{"compound": "In4GaAlN6", "space_group": "Cm", "system": "-2% uniaxial strain along [001]", "method": "PET-OMAD-S (machine-learned potential)", "E_strained − E_unstrained [meV/atom]": 2.774, "uniaxial stress (tension positive) [GPa]": -3.190}
{"compound": "PtCu3", "space_group": "Pm-3m", "method": "GGA-PBEsol", "remark": "doubtful: it includes the strain energy of another functional's geometry", "ΔEf [eV atom⁻¹]": -0.09, "measured": "formation enthalpy -43.19 kJ/mol (powder, direct synthesis calorimetry)"}
{"compound": "Ge4SSeTe2", "space_group": "Pm", "method": "GW (G0W0 from PBE)", "calculated band gap Eg [eV]": 0.69}
{"compound": "Ga3AlO6", "space_group": "Cm", "system": "+2% uniaxial strain along [001], other dimensions held", "method": "GGA-PBEsol", "E_strained − E_unstrained [meV/atom]": 3.955, "uniaxial stress (tension positive) [GPa]": 6.546}
{"compound": "MnNiAs2", "space_group": "P-3m1", "system": "-2.4% biaxial strain in the (0001) plane", "method": "optB88-vdW", "remark": "not the ground state", "net magnetic moment μ [μB/atom]": 0.55}
{"compound": "AgF₂", "system": "2D form", "method": "rSCAN", "density of electronic states g(E) within roughly 0.4 eV on either side of the Fermi level [states/eV per atom]": 0.636}
{"compound": "ordered Ge₀.₅Si₀.₅O₂", "space_group": "Imm2, no. 44", "system": "7.5 GPa", "method": "HSE", "calculated direct band gap [eV]": 6.251}
{"compound": "Mo", "space_group": "Im3̄m, no. 229", "method": "MS2", "remark": "doubtful: it includes the strain energy of another functional's geometry", "structural energy difference ΔE relative to the fcc phase [meV/atom]": -458.6}
{"compound": "PtNiGeSi", "space_group": "Pm", "method": "PET-OMat-S (machine-learned potential)", "lowest ω_opt(Γ) (< 0 if imaginary) [cm^-1]": 83.80}
{"compound": "Hf₂Ta", "space_group": "P3m1, no. 156", "method": "DFT-LDA", "calculated band gap Eg [eV]": 0.00}
{"compound": "IrAl₂", "space_group": "P4/mmm, no. 123", "system": "+1.5% axial strain along [110] at fixed cross-section", "method": "GGA-PBEsol", "remark": "without LO-TO splitting", "top zone-centre optical mode [cm^-1]": 370}
{"compound": "3R-GaSe", "system": "-1.2% (0001) biaxial strain", "method": "r2SCAN+D3(BJ)", "lowest ω_opt(Γ) (< 0 if imaginary) [cm^-1]": 56.79}
{"compound": "Fe₂PBr", "space_group": "R3̄m, no. 166", "system": "3 GPa", "method": "GGA-PBE", "cell volume per atom [Å^3/atom]": 14.9}
{"compound": "Rh₅Ga₂As", "space_group": "Pbam, no. 55", "system": "+1% (100) biaxial strain", "method": "GGA-PBEsol", "maximum first-shell bond length around gallium [Å]": 2.920, "strain along the (100) plane normal [%]": -1.196}
{"compound": "Ta₄Nb₃C₇", "space_group": "R3m, no. 160", "system": "+2% (0001) biaxial strain", "method": "vdW-DF-C09", "calculated band gap Eg [eV]": 0.00}
{"compound": "NaLiTa₂O₆", "space_group": "R3, no. 146", "system": "-1% (101̄0) biaxial strain", "method": "GGA-PBE", "remark": "doubtful", "electron band mass [m_0]": 0.91}
{"compound": "Sc2PBr", "space_group": "P4/mmm", "system": "at 8 GPa", "method": "GGA-PBE", "lowest ω_opt(Γ) (< 0 if imaginary) [cm^-1]": 92.92}
{"compound": "α-cristobalite SiO₂", "method": "GGA-PBEsol", "lowest ω_opt(Γ) (< 0 if imaginary) [cm^-1]": 45.37, "direction-averaged optical dielectric constant": 2.254, "measured": "electronic permittivity 2.202 (along c)"}
{"compound": "WTe2", "system": "sheet, -0.8% uniaxial strain in its plane, at right angles to a shortest lattice vector", "method": "GGA-PBEsol", "remark": "without LO-TO splitting", "top zone-centre optical mode [cm^-1]": 249}
{"compound": "CdGeN₂", "space_group": "R3m, no. 160", "method": "GGA-PBE", "mass density [g/cm^3]": 6.321, "mean NN distance [Å]": 1.944, "unit-cell parameter a [Å]": 3.338, "unit-cell parameter c [Å]": 17.40, "mean distance between the Ge site and its first-shell neighbors [Å]": 1.771}
{"compound": "RbNaCO3", "space_group": "P3m1", "system": "-1.5% uniaxial strain along [0001]", "method": "r2SCAN+D4", "calculated band gap Eg [eV]": 3.56}
{"compound": "Y₃Sc₂InN₆", "space_group": "Cm, no. 8", "method": "GGA-PBEsol", "electron band mass [m_0]": 0.23}
{"compound": "theta-Al₂O₃", "space_group": "C2/m, no. 12", "method": "DFT-LDA", "electron band mass [m_0]": 0.39}
{"compound": "Cu₄GaNbO₈", "space_group": "I4̄m2, no. 119", "method": "GGA-PBEsol", "mass density [g/cm^3]": 5.646, "mean NN distance [Å]": 1.879, "unit-cell parameter a [Å]": 5.629, "unit-cell parameter c [Å]": 10.11, "avg. NN distance at the Nb site (4 neighbors) [Å]": 1.861}
{"compound": "NaLi₂CuO₂", "space_group": "I4mm, no. 107", "system": "-1.5% (001) biaxial strain", "method": "GGA-PBEsol", "strain along the (001) plane normal [%]": 1.097}
{"compound": "Pb₅C₃Ge₂", "space_group": "P3m1, no. 156", "method": "GGA-PBEsol", "density of electronic states g(E) within roughly 0.2 eV on either side of the Fermi level [states/eV per atom]": 0.278}
{"compound": "zinc-blende GaP", "method": "GW (G0W0 from PBE)", "calculated direct band gap [eV]": 2.732, "measured": "smallest direct gap 2.78 eV (E0 end point of the alloy series)"}
{"compound": "SnBiSbTe₄", "system": "2D form", "method": "DFT-LDA", "calculated direct band gap [eV]": 0.812}
{"compound": "InSc₃AlN₅", "space_group": "R3m, no. 160", "method": "MACE-MPA-0 (machine-learned potential)", "cell volume per atom [Å^3/atom]": 11.2}
{"compound": "Ti4Si3Ge", "space_group": "P2/m", "system": "-1.5% uniaxial strain along [100]", "method": "PET-MAD-S 1.6 (machine-learned potential)", "cell volume per atom [Å^3/atom]": 14.8}
{"compound": "TiTaWCo₉", "space_group": "P4mm, no. 99", "method": "MS2", "cell volume per atom [Å^3/atom]": 11.3}
{"compound": "dyscrasite (Ag₃Sb)", "space_group": "Pmm2, no. 25", "system": "shear strain of +4.5% between the [001] and [010] directions", "method": "SCAN", "calculated band gap Eg [eV]": 0.00, "measured": "unstrained Ag3Sb (phase not stated): band gap 0 eV (metallic, no gap)"}